DFT results

compound, space group, system, theory, volume per atom [Å³/atom], lab value
NbRu4Al3, Cmmm, -0.8% biaxial strain parallel to (100), HISS, 13, -
C4H9N, P2_1/c, -, rVV10, 7, "volume 8.26 Å³/atom (205 K, diffraction)"
CsRbAg6Te4, C2/m, -0.8% uniaxial strain parallel to [001], DFT (PBEsol), 36, -
Cd8Al, I4/mmm, -, DFT-LDA, 20, -
Al2S3 (aluminum sulfide), Cm, -, DFT (PBEsol), 23, -
La2Ir3RhGe4, P-4m2, 5 GPa, DFT (PBEsol), 18, -
AgCuInGaSe4, I-4, +1% biaxial strain parallel to (100), SOGGA, 24, -
rock salt vanadium nitride, Fm-3m, 12 GPa, MACE-MPA-0 (machine-learned potential), 8, "VN (Fm-3m) at ambient pressure: volume 8.82 Å³/atom (293 K, diffraction)"
LaAuSe2, Pnnm, -, MACE-MPA-0 (machine-learned potential), 29, -
MoSn3S8, P3m1, -, rev-vdW-DF2, 22, -
In4Al3P5As2, R3m, -, HSE06 hybrid DFT, 24, -
CdZnTe2, Pm, -, r2SCAN meta-GGA, 32, -